First-principles data

CdI2-type SiS2, 4.5 GPa
functional: r²SCAN+D3(BJ)
volume: 16.5 Å³/atom
measured: SiS2 (I-42d) at ambient pressure: volume = 21.34 Å³/atom (diffraction)

CoAs2 (space group P2_1/c), uniaxial strain ε = +0.5% along [010]
functional: DFT (r2SCAN)
volume: 15.4 Å³/atom
measured: unstrained CoAs2 (P21/c): volume = 15.42 Å³/atom (diffraction)

Cu2CdPbSe2Te2 (space group Fmm2), 2 GPa
functional: hybrid DFT (HSE06)
volume: 27.3 Å³/atom

Ag2HgCl2Br2 (space group C2)
functional: PET-OMAD-S+D3(BJ) (machine-learned potential)
volume: 26.2 Å³/atom

chalcopyrite CuGaSe2
functional: DFT (r2SCAN)
a: 5.610 Å
c lattice constant: 11.10 Å
ρ_calc: 5.536 g/cm3
average distance from each atom to its closest neighbor: 2.415 Å
Ga–neighbour distance averaged over the 4 closest atoms: 2.433 Å
measured: a = 5.614 Å, density = 5.56 g/cm³ (chalcopyrite)

BaSnF4 (space group P4/mmm)
functional: HSE06+BSE
refractive index n at 589 nm with electron-hole interaction: 1.959

Ta2Ru (space group Fmmm)
functional: DFT (r2SCAN)
electronic density of states near the Fermi level (within about 0.4 eV): 0.771 states/eV per atom

HfCu3S4 (space group P-43m), on the lattice of HfAg3S4
functional: hybrid DFT (HSE06)
remark: without LO-TO splitting
maximum zone-center phonon frequency (no LO-TO splitting): 396 cm-1

PbMgSeTe (space group R3m)
functional: DFT (PBEsol)
direction-averaged hole mass mh (harmonic mean): 0.274 m_e
VRH shear modulus G: 26.29 GPa
aggregate Young's modulus Y (VRH): 67.53 GPa
elastic constant C11: 83.88 GPa
elastic constant C12: 32.81 GPa

CaPdAuP2 (space group I-4m2)
functional: PET-OMat-S (machine-learned potential)
remark: without LO-TO splitting
maximum zone-center phonon frequency (no LO-TO splitting): 430 cm-1

Cs2BaMnBr6 (space group P-3m1)
functional: r²SCANh
max. atomic spin moment ms: 4.565 μB

MgCdZnO3 (space group P3m1), uniaxial strain ε = +0.75% along [1-100]
functional: PBEsol on HSE06 bands with spin–orbit coupling
one-third of the trace of the electron mobility tensor at 300 K: 205.9 cm²/(V s)
electron mobility μe in the loading direction at T = 300 K: 184.9 cm²/(V s)
electron mobility μe at 300 K averaged over directions normal to the stress axis: 216.4 cm²/(V s)

CsKCa2Sb2 (space group P4mm)
functional: DFT (r2SCAN)
formation energy from the elements: -0.99 eV/atom

ordered Mg0.5Hg0.5S (space group R3m), 1 GPa
functional: PBEsol0
calculated smallest direct gap: 2.317 eV

Zr2AgSi (space group P4/mmm)
functional: r²SCAN+rVV10
volume: 18.3 Å³/atom

Ru4CuAl5 (space group P-6m2)
functional: MACE-MPA-0 (machine-learned potential)
volume: 13.9 Å³/atom

trigonal Se, sheared by +1.12% between the [0001] and [1-100] axes
functional: r²SCAN+D3(BJ)
remark: without LO-TO splitting
maximum zone-center phonon frequency (no LO-TO splitting): 234 cm-1
measured: unstrained Se (trigonal, P3121): highest zone-centre phonon = 233 cm⁻¹ (vibrational spectroscopy)

TiNbSe4 (space group P2/m)
functional: rVV10
lowest zone-center optical phonon frequency (negative if imaginary): 99.63 cm-1

InB3P2Sb2 (space group P-4m2)
functional: DFT (r2SCAN)
volume: 18.1 Å³/atom

InGaAl2P4 (space group P-4m2)
functional: DFT (PBEsol)
formation energy from the elements: -0.42 eV/atom

LaPt3Al2 (space group P6/mmm), sheared by +2.25% between the [0001] and [11-20] axes
functional: hybrid DFT (HSE06)
electronic density of states near the Fermi level (within about 0.2 eV): 0.297 states/eV per atom
strain energy: 2.161 meV atom⁻¹
tangential stress: 1.695 GPa

Sr2PtAl (space group R3m), uniaxial strain ε = -1% along [11-20]
functional: hybrid DFT (HSE06)
electronic density of states near the Fermi level (within about 0.2 eV): 0.659 states/eV per atom
⟨vF⟩: 5.327 10⁵ m/s
strain energy: 0.460 meV atom⁻¹
σ (uniaxial, tension positive): -0.354 GPa

LaAgCu4 (space group F-43m)
functional: DFT (PBEsol)
B0: 113 GPa

WSi3O8 (space group Immm)
functional: DFT (r2SCAN)
remark: without LO-TO splitting
maximum zone-center phonon frequency (no LO-TO splitting): 943 cm-1

AlNb2Mo3 (space group Cmmm)
functional: DFT (LDA)
volume: 15.7 Å³/atom

Mg2AuAg (space group I-4m2)
functional: DFT (r2SCAN)
volume: 17.6 Å³/atom

BaAuAl6 (space group P4/mmm)
functional: SOGGA
remark: without LO-TO splitting
maximum zone-center phonon frequency (no LO-TO splitting): 387 cm-1

Rb2CaThO4 (space group P2/m), +3.6% biaxial strain in the (010) plane
functional: optB86b-vdW
strain energy: 18.97 meV atom⁻¹
half-trace of the in-plane stress tensor (compression negative): 4.503 GPa

AlBN2 (space group P-4m2), sheared by +2.25% between the [100] and [001] axes
functional: PET-MAD-S 1.6 (machine-learned potential)
strain energy: 2.835 meV atom⁻¹
tangential stress: 4.985 GPa

hexagonal MoTe2, -3% biaxial strain in (0001), no Poisson relaxation
functional: r²SCAN+rVV10
strain energy: 25.36 meV atom⁻¹
half-trace of the in-plane stress tensor (compression negative): -5.447 GPa

TaRh4Al5 (space group P4/mmm)
functional: SevenNet-0 (machine-learned potential)
remark: without LO-TO splitting
maximum zone-center phonon frequency (no LO-TO splitting): 381 cm-1

BaSr5Ni2O8 (space group C2)
functional: DFT (r2SCAN)
net magnetization: 0.25 Bohr magnetons per atom